Computed values

At the DFT-PBEsol level, Hf$_3$NbO$_8$ [Pmm2] shows a lattice constant a of 3.551 Å, a lattice constant b of 7.088 Å and a lattice constant c of 5.089 Å.

According to DFT-PBEsol, substitutional Au on the Cd site (site 3 of 4) in ordered CdS$_{0.25}$Se$_{0.75}$ [R3m] (6.25% Au) has a lattice constant a of 4.236 Å, a lattice constant c of 41.90 Å, a mean distance from the doped site to its 4 nearest neighbours of 2.537 Å and a change in volume per atom of -0.808 %.

At the DFT-r2SCAN level, substitutional Sb on the Bi site in cubic Li$_3$Bi [Fm$\bar{3}$m] (1 in 8) shows a lattice constant a of 6.681 Å and a change in volume per atom of -0.886 %.

Experiment gives YAlSi (Cmcm) a = 3.995, b = 10.298, c = 5.708 Å (powder XRD refinement, on the paper's own axes). At the DFT-PBE level, YAlSi [Cmcm] shows a lattice constant a of 4.007 Å, a lattice constant b of 10.31 Å and a lattice constant c of 5.716 Å.

At the DFT-PBE level, ZrBrCl [P4/nmm] shows a lattice constant a of 4.643 Å, a lattice constant c of 6.445 Å, a density of 4.939 g/cm³, a mean distance to the nearest neighbour of 2.795 Å and a shortest distance between two atoms of 2.727 Å.

As measured, Sb2Te3 (R-3m) has a density of 6.44 g/cm³ (298 K). At the PBE+D3(BJ) level, Sb2Te3 [Pnma] shows a lattice constant a of 12.49 Å, a lattice constant b of 4.216 Å, a lattice constant c of 12.02 Å, a density of 6.571 g/cm³, a mean distance to the nearest neighbour of 2.910 Å and a mean spacing of the layers of 6.246 Å.

According to DFT-PBE, NbMoAl$_{10}$ [R$\bar{3}$] has a lattice constant a of 5.001 Å and a lattice constant c of 26.47 Å.

According to DFT-PBE, substitutional Ga on the Rh site in CsCl-type RhAl (1 in 16) has a lattice constant a of 3.013 Å, a mean distance from the doped site to its 8 nearest neighbours of 2.658 Å and a change in volume per atom of 1.082 %.